Calculated properties

At the HSE level, Zn$_{3}$MoN$_{4}$ (zinc molybdenum nitride) (space group Pmn2$_{1}$) shows a theoretical E$_{g}$ (direct) of 3.55 eV and a theoretical E$_{g}$ (with SOC) of 3.28 eV.
At the HSE level, BaTiF$_{6}$ (barium titanium fluoride) (space group R$\bar{3}$m) shows a theoretical E$_{g}$ (direct) of 6.95 eV, a theoretical E$_{g}$ (with SOC) of 6.82 eV, a D$_{calc}$ of 4.26 g/cm³ and a formation energy with respect to competing phases of -97 meV per atom.
At the HSE level, ThP$_{2}$N$_{4}$ (space group C2) shows a theoretical E$_{g}$ (direct) of 3.21 eV.
According to HSE, Sr2BiRuO6 (space group C2/m) has a theoretical E$_{g}$ (direct) of 1.29 eV and a theoretical E$_{g}$ (with SOC) of 1.12 eV.
According to r²SCAN, La$_{3}$BiS$_{6}$ (lanthanum bismuth sulfide) (space group P2$_{1}$/m) has a theoretical E$_{g}$ (direct) of 1.46 eV.
At the HSE level, LuGaN$_{2}$ (lutetium gallium nitride) (space group Pna2$_{1}$) shows a theoretical E$_{g}$ (direct) of 3.62 eV, a theoretical E$_{g}$ (with SOC) of 3.61 eV, a D$_{calc}$ of 8.20 g/cm³ and a formation energy with respect to competing phases of 180 meV per atom.
Experiment gives Ba2ZnS3 (Pnma) a band gap of 3.18 eV (powder, optical absorption spectrum). According to HSE, Ba$_{2}$ZnS$_{3}$ (barium zinc sulfide) (space group Pnma) has a theoretical E$_{g}$ (direct) of 2.99 eV.
At the HSE level, MgCd$_{2}$O$_{3}$ (magnesium cadmium oxide) (space group Cmc2$_{1}$) shows a theoretical E$_{g}$ (direct) of 2.28 eV and a theoretical E$_{g}$ (with SOC) of 2.27 eV.
According to HSE, Gd$_{2}$HgS$_{4}$ (gadolinium mercury sulfide) (space group Fd$\bar{3}$m) has a theoretical E$_{g}$ (direct) of 1.17 eV and a theoretical E$_{g}$ (with SOC) of 1.12 eV.
At the HSE level, MgIn2S4 (space group Fd-3m) shows a theoretical E$_{g}$ (direct) of 2.75 eV.
In experiments on AgInTe2 (I-42d), the smallest direct gap is 1.12 eV (300 K, absorption) and the density is 6.05 g/cm³ (chalcopyrite, 298 K). At the HSEsol level, chalcopyrite AgInTe$_{2}$ shows a theoretical E$_{g}$ (direct) of 0.96 eV, a D$_{calc}$ of 6.04 g/cm³ and a formation energy with respect to competing phases of -51 meV per atom.
At the HSE level, Y3Ge6N11 (space group P4bm) shows a theoretical E$_{g}$ (direct) of 4.20 eV and a theoretical E$_{g}$ (with SOC) of 4.07 eV.
According to r2SCANh, CuGeAsS (space group R3m) has a theoretical E$_{g}$ (direct) of 0.30 eV, a D$_{calc}$ of 5.05 g/cm³ and a formation energy with respect to competing phases of -30 meV per atom.
According to HSE, CsGaP (space group Immm) has a theoretical E$_{g}$ (direct) of 1.19 eV.
At the HSE level, K$_{3}$AlSe$_{3}$ (potassium aluminum selenide) (space group P2$_{1}$/c) shows a theoretical E$_{g}$ (direct) of 3.69 eV and a theoretical E$_{g}$ (with SOC) of 3.50 eV.
According to HSE, SnTeS (space group P2$_{1}$/c) has a theoretical E$_{g}$ (direct) of 1.69 eV.